Sn2Ge3C (P3m1) / HISS / theoretical energy band gap: 0.0 eV
YHCl2 (P63/mmc) / TM / effective mass of electrons: 0.90 m_0
Ge2SeTe (#160) / rev-vdW-DF2 / theoretical min. direct gap: 1.041 eV
CSi (#65), at 6 GPa / PET-MAD-S 1.6+D3(BJ) (machine-learned potential) / atomic volume: 13 Å3/atom; vs experimental value: CSi (24-layer polytype, R3m) at ambient pressure: volume = 10.37 Å³/atom (diffraction)